DFT results

Experimentally, unstrained LaSO (Cmce) has a band gap of 2.56 eV (powder, diffuse reflectance).
Task: estimate the r2SCAN result for orthorhombic LaSO (Cmce) (ε$_{biax}$ = -3.6% in the (010) plane).
Answer: theoretical E$_{g}$ 2.02 eV

Q: What does r2SCAN give for LiAlSnPbO6 (R3)?
A: The formation enthalpy is -2.05 eV/atom.

Task: estimate the PBEsol result for orthorhombic Sc$_{2}$YGe$_{4}$ (Immm).
Answer: volume 19.4 Å^3/atom

Task: estimate the PET-OMat-S+D3(BJ) (machine-learned potential) result for rhombohedral Hg$_{2}$Mg$_{5}$Se$_{3}$Te$_{4}$ (R3m).
Answer: bulk modulus B 42 GPa

Q: What does TASK give for orthorhombic chromium disilicide (CrSi$_{2}$) (Fddd)?
A: The median energy of optical transitions is 3.017 eV.

Task: estimate the PET-MAD-S 1.6 (machine-learned potential) result for tetragonal Pb$_{3}$Ge$_{2}$Sn (I-4m2) (ε$_{biax}$ = -0.75% in the (001) plane).
Answer: volume 33.7 Å^3/atom

Task: estimate the PBEsol result for tetragonal BiAlBa$_{2}$O$_{6}$ (I4/mmm) (keeping the Sr$_{2}$AlBiO$_{6}$ lattice).
Answer: theoretical direct band gap 0.245 eV

Q: What does PET-OMAD-S (machine-learned potential) give for Ti3SiB (Cmcm) (at 2 GPa)?
A: The volume is 13.7 Å^3/atom.

Measurements on unstrained TiB (Pnma) find a band gap of 0 eV (a metal, no gap).
Q: What does r2SCAN give for TiB (Pnma) (+1.5% uniaxial strain along [100])?
A: The theoretical E$_{g}$ is 0.00 eV.

Task: estimate the PET-MAD-S 1.6 (machine-learned potential) result for tetragonal Zn$_{2}$PbMg$_{2}$Te$_{5}$ (I-4m2) (remark: without LO-TO splitting).
Answer: highest optical phonon frequency at Γ 300 1/cm

Q: What does SevenNet-0 (machine-learned potential) give for cubic Co$_{4}$FeZr (F-43m)?
A: The Hill-averaged shear modulus G$_{H}$ is 48.15 GPa, the isotropic Young's modulus in the Voigt–Reuss–Hill (VRH) scheme is 133.6 GPa, the stiffness matrix element C11 is 248.8 GPa, the stiffness matrix element C12 is 172.3 GPa, the stiffness matrix element C44 is 56.15 GPa and the polycrystalline Poisson's ratio ν (Hill average) is 0.387.

Task: estimate the PBEsol result for monoclinic Sr$_{2}$GeO$_{2}$Se$_{2}$ (C2/m) (keeping the Sr$_{2}$GeO$_{2}$S$_{2}$ lattice) (remark: doubtful).
Answer: m$_{e}$* 0.99 m_0